{"compound": "tetragonal Al5P4As", "space_group": "I-4m2, no. 119", "method": "B1WC", "calculated minimum vertical band gap [eV]": 2.418}
{"compound": "orthorhombic TiSiO4", "space_group": "C222_1, no. 20", "system": "fixed SnSiO4 cell", "method": "LAK", "calculated minimum vertical band gap [eV]": 4.912}
{"compound": "monoclinic In2Al3As4Sb", "space_group": "Cm, no. 8", "method": "GW (G₀W₀@HSE06)", "calculated minimum vertical band gap [eV]": 1.752}
{"compound": "RbAg3Se2", "space_group": "P-3m1", "method": "r2SCAN50", "calculated minimum vertical band gap [eV]": 5.283}
{"compound": "MgZnO2", "space_group": "P3m1", "system": "+1% biaxial strain in the (0001) plane", "experiment": "MgZnO2 (alloy, P63mc): band gap = 4.5 eV (film)", "method": "PBEsol", "calculated minimum vertical band gap [eV]": 1.575}
{"compound": "AlBiO4", "space_group": "Cmcm", "method": "GW (G₀W₀@HSE06)", "calculated minimum vertical band gap [eV]": 2.513}
{"compound": "orthorhombic Na2PbI4", "space_group": "Cmmm, no. 65", "method": "DD-RSH-CAM", "calculated minimum vertical band gap [eV]": 4.606}
{"compound": "Ag2VPO6", "space_group": "C2/m", "system": "-1% biaxial strain in the (010) plane", "method": "v2-sregTM", "calculated minimum vertical band gap [eV]": 1.858}